With revTPSS, we obtain for Mn₂Pd₁₂BiSb (I4/mmm, no. 139) (moments aligned ferromagnetically) (remark: doubtful: it includes the strain energy of another functional's geometry) a formation energy of -0.31 eV/atom.
With HSE06, we obtain for VCu₃ (Pmmn, no. 59) a formation energy of 0.27 eV/atom.
With HSE06, we obtain for CoAu₂In₂ (P3m1, no. 156) (remark: doubtful) a formation energy of -0.16 eV/atom.
With LDA, we obtain for Ti₃VN₄ (Cmmm, no. 65) (remark: doubtful: it includes the strain energy of another functional's geometry) a formation energy of -1.97 eV/atom.
Calculations on Bi₂RuTiO₆ (R3̄m, no. 166) with rSCAN (remark: doubtful: it includes the strain energy of another functional's geometry) yield a formation energy of -1.65 eV/atom.
Calculations on NaLiZnS₂ (I4̄m2, no. 119) with LDA (remark: doubtful: it includes the strain energy of another functional's geometry) yield a formation energy of -1.11 eV/atom.
With PBE+U, we obtain for Sr4CoVO8 (Pmmn) a formation energy of -2.72 eV/atom.
With PET-OMAD-S (machine-learned potential), we obtain for Ru₇Pb₃ (C2/m, no. 12) a formation energy of 0.61 eV/atom.
Calculations on titanium disulfide (TiS₂) (C2/m, no. 12) with LDA (remark: doubtful: it includes the strain energy of another functional's geometry) yield a formation energy of -1.65 eV/atom. In experiments on TiS2 (P-3m1), the formation enthalpy is -407 kJ/mol, or -1.406 eV/atom (powder, thermochemical tables of Kubaschewski et al.).
Calculations on Mg5BeS3Se3 (P3m1) with PBEsol yield a formation energy of -1.21 eV/atom.
Calculations on Sc₄Pd₃Au (Pm, no. 6) with MACE-MPA-0 (machine-learned potential) yield a formation energy of -0.85 eV/atom.
With SevenNet-0 (machine-learned potential), we obtain for NiAuIn (Imma, no. 74) (remark: doubtful: it relaxed to a cell whose proportions differ from the given one's by over 8%) a formation energy of -0.13 eV/atom.
Calculations on Y₄Pt₄GaSn (P4/mbm, no. 127) with PET-OMAD-S (machine-learned potential) yield a formation energy of -1.08 eV/atom.
Calculations on TaCo₂Cu (Fm3̄m, no. 225) with MACE-MPA-0 (machine-learned potential) yield a formation energy of -0.08 eV/atom.
Calculations on Ru₂CoNiSi₄ (Cmmm, no. 65) with SevenNet-0 (machine-learned potential) yield a formation energy of -0.48 eV/atom.
With LDA, we obtain for C₄O₂S₄ (P2₁/c, no. 14) (remark: doubtful: it includes the strain energy of another functional's geometry) a formation energy of -0.22 eV/atom.